First-principles data

Measurements on unstrained BiFeO3 (R3c) find an ordered moment of 3.8 μB (for Fe, approximate). When rhombohedral BiFeO3 in R3c (-0.5% uniaxial strain along [0001]) is calculated with DFT (r2SCAN), the largest single-site spin moment (m_max) is 3.880 μB.
When triclinic ZnMnHg₂S₂Se₂ in P1, No. 1 (+1.5% biaxial strain in the (001) plane) is calculated with DFT (LDA), the largest single-site spin moment (m_max) is 4.580 μB.
When CuF3 in C2/m (-2.4% biaxial strain in the (001) plane) is calculated with PBEsol+D3(BJ), the largest single-site spin moment (m_max) is 1.010 μB.
When trigonal RuLiF₆ in P312, No. 149 (+1.2% biaxial strain in the (0001) plane) is calculated with DFT (r2SCAN), the largest single-site spin moment (m_max) is 1.833 μB, the strain energy per atom is 0.688 meV per atom and the avg. in-plane stress (+ = tension) is 0.758 GPa.
When rhombohedral CrCdF₆ in R-3, No. 148 is calculated with DFT (PBEsol), the largest single-site spin moment (m_max) is 1.696 μB.
When triclinic TiYBr₂Cl₄ in P1, No. 1 is calculated with r2SCAN0, the largest single-site spin moment (m_max) is 0.888 μB.
When rhombohedral MnCaSi₂O₆ in R-3, No. 148 (-3% uniaxial strain along [11-20]) is calculated with LC-ωPBE, the largest single-site spin moment (m_max) is 4.453 μB, the strain energy per atom is 4.143 meV per atom and the σ (uniaxial, tension positive) is -3.418 GPa.
We ran hybrid DFT (HSE06) on tetragonal NiK₂Br₅ in I4mm, No. 107 and found that its largest single-site spin moment (m_max) is 1.165 μB.
We ran hybrid DFT (HSE06) on La2FeAlO6 in I4/m (+1.5% biaxial strain in the (001) plane) (remark: not the ground state; doubtful: two programs disagree under PBEsol) and found that its largest single-site spin moment (m_max) is 4.137 μB and its strain energy per atom is 4.973 meV per atom.
When MnCr2Se4 in P-1 is calculated with DFT (LDA), the largest single-site spin moment (m_max) is 4.187 μB.
We ran HSE06+D3(BJ) on V2CdCl6 in C2/m (remark: not the ground state) and found that its largest single-site spin moment (m_max) is 2.639 μB.
We ran hybrid DFT (HSE06) on Cs2Pd2CoS4 in Fmmm and found that its largest single-site spin moment (m_max) is 1.092 μB.
When Cu2CoSiSe2Te2 in C2 is calculated with hybrid DFT (HSE06) (remark: not the ground state), the largest single-site spin moment (m_max) is 2.534 μB.
When tetragonal CuSrCl₄ in I4/mcm, No. 140 is calculated with DFT (LDA) (remark: not the ground state), the largest single-site spin moment (m_max) is 0.000 μB.
We ran TASK on tetragonal Mn₂La₂O₃S₂ in I4/mmm, No. 139 and found that its largest single-site spin moment (m_max) is 4.487 μB.
We ran DFT (LDA) on trigonal Mn₂ZrO₆ in P-31m, No. 162 (at 7.5 GPa) (remark: not the ground state) and found that its largest single-site spin moment (m_max) is 2.325 μB.
We ran mBEEF on rhombohedral CrAuS₂ in R-3m, No. 166 (-2% biaxial strain in the (10-10) plane) and found that its largest single-site spin moment (m_max) is 3.055 μB.
Experimentally, FeTiO3 (R-3) has an ordered moment of 4 μB (for Fe, approximate, neutron diffraction). We ran hybrid DFT (HSE06) on ilmenite FeTiO₃ and found that its largest single-site spin moment (m_max) is 3.594 μB.
When α-oxygen (O) (at 4.5 GPa) is calculated with DFT (r2SCAN), the largest single-site spin moment (m_max) is 0.830 μB.
When monoclinic MoCrLa₂O₈ in C2, No. 5 (+3% uniaxial strain along [001]) is calculated with AM05, the largest single-site spin moment (m_max) is 1.640 μB.
When CoGa2Se4 in I-42m is calculated with TASK, the largest single-site spin moment (m_max) is 2.493 μB.
When tetragonal CrRb₂F₅ in P4/mmm, No. 123 (+4.5% biaxial strain in the (001) plane, other dimensions held) is calculated with DFT (LDA), the largest single-site spin moment (m_max) is 2.931 μB.
We ran optPBE-vdW on monoclinic V₂MgI₆ in C2/m, No. 12 and found that its largest single-site spin moment (m_max) is 2.642 μB.
In the lab, MnGeO3 (R-3) shows an ordered moment of 4.6 μB (for Mn, 4.2 K, time-of-flight neutron powder diffraction). When ilmenite-type MnGeO₃ is calculated with optB88-vdW, the largest single-site spin moment (m_max) is 4.378 μB.